Calculated properties

As measured, ZnSnP2 (chalcopyrite, I-42d) at ambient pressure has a band gap of 1.6 eV. chalcopyrite ZnSnP2 (at 2 GPa) was studied in M06-HF, where its calculated electronic band gap equals 5.8 eV.
Within SevenNet-0 (machine-learned potential), CoNi2Pt3Cu6 (#12) is found to have an aggregate shear-wave velocity VS of 1.926 km/s and a Debye temperature derived from elastic moduli of 276.8 K.
Ba2CuO2F (R-3m) (+1% biaxial strain in the (0001) plane) was studied in GGA-PBEsol, where its energy difference ΔE with respect to the unstrained lattice equals 0.975 meV per atom and its mean biaxial stress (tension positive) equals 0.732 GPa.
CaZrSb (#129) was studied in r²SCAN, where its basal-plane ρe-ph at 300 K equals 17.84 uOhm cm, its e-ph resistivity at 300 K (I ∥ c) equals 427.2 uOhm cm, its total EPC strength λ equals 0.158 and its electron mean free path at 300 K equals 19.02 nm.
Within r²SCAN, TaNi2Cu (#123) is found to have a theoretical density of 11.91 g/cc, an average nearest-neighbour interatomic distance of 2.525 Å, a lattice constant a of 3.054 Å, a c of 5.410 Å and a Ta-site bond length averaged over the 10 nearest neighbours of 2.619 Å.
GeSbSe3 (#160) (on the lattice of GeSbTe3) was studied in rVV10, where its density of states within about 0.2 eV of the Fermi energy equals 0.982 states/eV per atom.
Within SevenNet-l3i5 (machine-learned potential), MgZr4Cu (#123) is found to have a lowest Γ-point phonon frequency excluding acoustic modes (imaginary reported as negative) of 61.46 cm^-1.
Measurements on InSe (phase not stated) find a band gap of 1.3 eV (300 K). Within LAK, InSe (I4/mmm) is found to have a calculated electronic band gap of 0.0 eV.
Within WC, Ti2Mo2N3 (#12) is found to have a density of states within about 0.2 eV of the Fermi energy of 0.508 states/eV per atom.
Measurements on unstrained GaSe (2H epsilon layered hexagonal, P-6m2) find a smallest direct gap of 2.02 eV (300 K, optical absorption). γ′-GaSe (-3% biaxial strain in the (0001) plane) was studied in r²SCAN+D3(BJ), where its calculated direct band gap equals 2.090 eV.
Within r²SCAN, YPt2Ga3 (#191) is found to have an atomic volume of 17 A^3/atom.
Within r²SCAN+rVV10, NaLi3Be2Te2S2 (#8) is found to have a formation energy of -1.1 eV per atom.
Within GGA-PBEsol, HgSn2Se2Te (#156) is found to have an atomic volume of 26 A^3/atom.
Experimentally, SeO3 (P-421c) has a volume of 15.32 Å³/atom (diffraction). Within r²SCAN, SeO3 (#182) is found to have an atomic volume of 9 A^3/atom.
Within vdW-DF2, W2TiC3 (I4/mmm) is found to have an atomic volume of 11 A^3/atom.
Experiment gives Ta0.20W0.80 (alloy, A2 (bcc), Im-3m) a Debye temperature of 354 K (calorimetric, low-temperature limit). TaW4 (#139) was studied in EAM (force field), where its stiffness matrix element C44 equals 143.7 GPa, its Poisson's ratio (Voigt–Reuss–Hill average) equals 0.293, its isotropic aggregate VP equals 4.955 km/s, its aggregate shear-wave velocity VS equals 2.683 km/s and its Debye temperature derived from elastic moduli equals 352.3 K.
Within GFN1-xTB (tight binding), B2NP (#160) (+1.5% biaxial strain in the (0001) plane) is found to have an energy difference ΔE with respect to the unstrained lattice of 5.850 meV per atom and a mean biaxial stress (tension positive) of 6.856 GPa.
TaPt (#123) was studied in r²SCAN, where its formation energy equals -0.7 eV per atom.
Ge5S2Se2Te (R3m) was studied in PET-OMat-S (machine-learned potential), where its stiffness matrix element C44 equals 27.13 GPa, its Poisson's ratio (Voigt–Reuss–Hill average) equals 0.259, its isotropic aggregate VP equals 3.527 km/s, its aggregate shear-wave velocity VS equals 2.010 km/s and its Debye temperature derived from elastic moduli equals 231.7 K.
Within r²SCAN, SrAl2Se4 (#66) is found to have a lowest Γ-point phonon frequency excluding acoustic modes (imaginary reported as negative) of 48.57 cm^-1, a direction-averaged lattice contribution to the thermal conductivity at 300 K of 2.434 W/m-K and a κl,avg (300 K, no isotope scattering) of 2.471 W/m-K.
Within GGA-PBEsol, Na4Ba3SrAs4 (#215) (remark: doubtful) is found to have a static k value of 11.
Within r²SCAN, infinite-layer SrCuO2 (#123) (-1.6% biaxial strain in the (001) plane) is found to have a lowest Γ-point phonon frequency excluding acoustic modes (imaginary reported as negative) of 158.9 cm^-1.
Nb3MoS8 (#160) was studied in HSE06+D3(BJ), where its density of states within about 0.4 eV of the Fermi energy equals 0.440 states/eV per atom.
Sb3AlP3As (Amm2) was studied in HLE17, where its density of states within about 0.4 eV of the Fermi energy equals 0.264 states/eV per atom.